Crystal  Symmetry  System  Theory  Volume [Å^3/atom]  experiment
monoclinic sodium vanadium gallium carbide NaV11Ga8C4  C2  no spin  r²SCAN  12.3  -
Zn7Be8IrS16  P1  -  r²SCANh  17.0  -
hexagonal potassium silver telluride KAgTe  P6_3/mmc  -  r²SCAN  31.7  -
Bi4Sb2Se3  P-3m1  -  rev-vdW-DF2  30.3  -
tetragonal barium silver germanide BaAg2Ge2  I4/mmm  -  r²SCAN+rVV10  22.6  volume 22.42 Å³/atom (diffraction)
orthorhombic rhodium niobium nitride RhNb15N16  Fmm2  -  r²SCAN  10.7  -
tetragonal hafnium tantalum selenide HfTaSe  P4/nmm  -  optB86b-vdW  19.7  -
NbZn2Al  P4/mmm  -  r²SCAN  15.0  -